Computed values

When unstrained CdS (F-43m) is measured, the volume is 24.81 Å³/atom (diffraction). Within LDA, zinc-blende cadmium monosulfide (+1% (001) biaxial strain) is found to have a volume per atom of 24.2 Å^3/atom.

ZrTiSi₂ (space group Pmm2) was studied in LDA (remark: without LO-TO splitting), where its highest optical phonon frequency at Γ equals 382 1/cm.

Within PBEsol, Al₄PAs₃ (space group P4̄3m) is found to have a ΔH_f of -0.47 eV per atom.

monoclinic Li2ZrO3 (space group C2/c) (+3% biaxial strain in the (001) plane, other dimensions held) was studied in PBE, where its average nearest-neighbor distance ⟨d_NN⟩ equals 2.107 Å, its shortest Li nearest-neighbour distance equals 2.074 Å and its longest Li bond length in the first coordination shell equals 2.525 Å.

cubic strontium titanium trioxide (space group Pm3̄m) (constrained to the BaTiO₃ lattice) was studied in AM05 (remark: doubtful), where its directionally averaged hole effective mass (harmonic mean) equals 1.166 mₑ.

As measured, AuIn (phase not stated) has a formation enthalpy of -10.8 kcal/mol (298.15 K). AuIn (space group Pm3̄m) was studied in PBE (remark: doubtful: it includes the strain energy of another functional's geometry), where its ΔH_f equals -0.08 eV per atom.

Within PBEsol, TiCu (space group P-6m2) (remark: without LO-TO splitting) is found to have a highest optical phonon frequency at Γ of 253 1/cm.

RuPdGeSi (space group P2₁) was studied in PBEsol, where its volume per atom equals 13.8 Å^3/atom.

Within LAK, NaLaHf₂O₆ (space group P4/mmm) (remark: doubtful: it includes the strain energy of another functional's geometry) is found to have a ΔH_f of -3.63 eV per atom.

Within HSE06@PBE, SiGe (space group R3̄m) is found to have a computed E_g (direct) of 1.588 eV.

Within PBE, ScAlSi2O7 (space group C2) (-1.5% biaxial strain in the (100) plane) is found to have a volume per atom of 10.6 Å^3/atom.

HfTiNb2C2N2 (space group P3m1) (+1% uniaxial strain along [11-20]) was studied in CHGNet 0.3.0 (machine-learned potential), where its volume per atom equals 11.1 Å^3/atom.